Crystal	Space group	System	Method	Remark	Result	lab value
In2BP3	P3m1	-	GGA-PBEsol	-	bulk elastic modulus 78 GPa	-
RuBaO2Se	P4/mmm	under 15 GPa pressure	LAK	doubtful	highest spin magnetic moment among all atomic sites 1.713 μ_B	-
CrN	I4/mmm	-2.4% uniaxial strain along [110], other dimensions held	revPBE	-	N(E) within ~0.4 eV of EF 0.492 states/eV per atom; highest spin magnetic moment among all atomic sites 2.379 μ_B	unstrained CrN (orthorhombic antiferromagnetic, Pnma): ordered moment 2.36 μB (for Cr, neutron diffraction)
NbO2	P42/mnm	at the lattice parameters of VO2	revTPSS	-	N(E) within ~0.2 eV of EF 0.489 states/eV per atom	-
Ti3Zr2N5	R-3m	(0001) plane strained biaxially by +3%	LDA	-	N(E) within ~0.2 eV of EF 0.383 states/eV per atom	-
NbTaLi2O6	R3	under 8 GPa pressure	r²SCAN	-	lowest zone-centre optic mode frequency (negative when imaginary) 162.3 cm^-1; mean high-frequency relative permittivity 4.885; n_avg (long-wavelength limit, mean over directions) 2.210; ne − no -0.010	-
wurtzite GaAs	P63mc	-	GGA-PBEsol	-	modulus of rigidity (Hill average) 42.78 GPa; polycrystalline Young's modulus (Hill) 106.6 GPa; elastic tensor component C11 132.9 GPa; elastic tensor component C12 45.24 GPa; elastic tensor component C13 29.15 GPa	GaAs (F-43m): shear modulus 46.6 GPa, Young's modulus 123 GPa
Ge3Si13	Cm	-	r²SCAN	-	directional harmonic mean hole mass ⟨1/mh*⟩⁻¹ 0.195 mₑ	-